Simulation summary

| compound | symmetry | system | functional | remark | result | experimental value |
|---|---|---|---|---|---|---|
| hexagonal yttrium sesquioxide | P-3m1, No. 164 | shear strain of +5.4% between the [0001] and [11-20] directions | sX-LDA | - | calculated lowest direct band-gap energy E_dir 5.610 eV | unstrained Y2O3 (Ia-3): band gap 5.6 eV (approximate) |
| La3In2Ga | P-3m1 | -0.75% uniaxial strain along [11-20] | DFT (r2SCAN) | - | lattice constant a 5.512 Å; unit cell dimension c 6.773 Å; volumetric mass density 6.713 g/cc; mean distance to the closest neighbouring atom 3.331 Å; shortest bond length from Ga to its first coordination sphere 3.324 Å; distance from gallium to the furthest atom in its first coordination sphere 3.387 Å | - |
| Mn2FeSn | F-43m | - | hybrid DFT (HSE06) | - | lowest Γ-point phonon frequency excluding acoustic modes (imaginary reported as negative) 121.7 cm-1 | - |
| Nb4Au | I4/m, No. 87 | - | DFT (PBEsol) | - | calculated bandgap energy 0.00 eV | - |
| In5As4Sb | R3m, No. 160 | +1.5% [11-20] uniaxial strain | GFN1-xTB (tight binding) | - | atomic volume 29.5 Å³/atom | - |
| CsRb2K3TeS2Se3 | P1 | - | HISS | - | atomic volume 38.2 Å³/atom | - |
| TiNiSi | P-62m, No. 189 | - | DFT (r2SCAN) | - | volumetric mass density 5.757 g/cc; mean distance to the closest neighbouring atom 2.412 Å; lattice constant a 6.057 Å; unit cell dimension c 3.667 Å; average nearest-neighbor distance at the 12-coordinate Ni site 2.629 Å | - |
| Be2PN3 | Cmc2_1, No. 36 | - | DFT (PBEsol) | - | electron effective mass m* 0.56 m_e | - |
| carborundum | Imm2, No. 44 | biaxially strained by +1.5% in the (010) plane | hybrid DFT (HSE06) | - | calculated lowest direct band-gap energy E_dir 2.555 eV | unstrained SiC (3C, F-43m): smallest direct gap 6.0 eV (298 K) |
| WC-type molybdenum monophosphide | - | biaxially strained by +1.5% in the (11-20) plane | PET-OMat-S (machine-learned potential) | without LO-TO splitting | highest phonon wavenumber at q = 0 (without LO–TO splitting) 388 cm-1 | unstrained MoP (P-6m2): highest zone-centre phonon 409 cm⁻¹ (single crystal, Raman at room temperature) |
| Ba2TiTaO6 | P4/mmm, No. 123 | - | PET-OMAD-S (machine-learned potential) | - | bulk modulus K 173 GPa | - |
| SrAgAsO4 | Cmcm, No. 63 | - | SOGGA11 | - | mean high-frequency relative permittivity 3.300; directionally averaged long-wavelength refractive index 1.817 | - |
| HfTiNbN3 | I4mm | - | MACE-MPA-0 (machine-learned potential) | - | elastic stiffness coefficient c44 74.13 GPa; Poisson's ratio (Voigt–Reuss–Hill average) 0.321; polycrystalline longitudinal sound velocity 6.727 km s⁻¹; aggregate shear-wave velocity VS 3.458 km s⁻¹; θD from elastic constants 520.1 K | - |
| YBS3 | C2/m, No. 12 | biaxially strained by +1.5% in the (001) plane | MVS | - | calculated bandgap energy 1.96 eV | - |
| SrAg2SiS3Se | P1, No. 1 | - | rev-vdW-DF2 | doubtful: it includes the strain energy of another functional's geometry | E_form -0.91 eV/atom | - |
| Li5HF4 | R-3m, No. 166 | biaxially strained by +1% in the (0001) plane | DFT (r2SCAN) | - | lattice constant a 2.851 Å; unit cell dimension c 34.58 Å; volumetric mass density 2.286 g/cc; mean distance to the closest neighbouring atom 2.008 Å; shortest bond length from F to its first coordination sphere 2.005 Å; distance from fluorine to the furthest atom in its first coordination sphere 2.006 Å | - |